Band gap, by material and method

### hexagonal NbSi2
| source | value | notes |
|---|---|---|
| DFT-PBEsol | 0.00 eV | calculated |
| DFT-r2SCAN | 0.00 eV | calculated |
| DFT (LDA) | 0.00 eV | calculated |
| DFT-HSE06 | 0.00 eV | calculated |
| rSCAN | 0.00 eV | calculated |
| experiment | 0 eV | a metal, no gap |

### Li2SnTeO6 (Pnn2)
| source | value | notes |
|---|---|---|
| DD-r2SCANH with spin-orbit coupling | 5.69 eV | calculated |
| GW (G₀W₀@r2SCAN) | 5.04 eV | calculated |
| DFT-r2SCAN | 3.09 eV | calculated |
| DFT-HSE06 | 4.25 eV | calculated |
| DFT-PBE | 2.10 eV | calculated |
| experiment | 4.0 eV | - |

### Pt3Tl2 (P63/mmc)
| source | value | notes |
|---|---|---|
| DFT-r2SCAN | 0.00 eV | calculated |
| r2SCAN+rVV10 | 0.00 eV | calculated |
| experiment | 0 eV | hexagonal Pt3Tl2 type, metallic, no gap |

### SrCu2Sb2 (P4/nmm)
| source | value | notes |
|---|---|---|
| DFT-PBE | 0.00 eV | calculated |
| DFT-PBEsol | 0.00 eV | calculated |
| optB88-vdW | 0.00 eV | calculated |
| DFT-HSE06 | 0.00 eV | calculated |
| DFT-r2SCAN | 0.00 eV | calculated |
| experiment | 0 eV | a metal, no gap |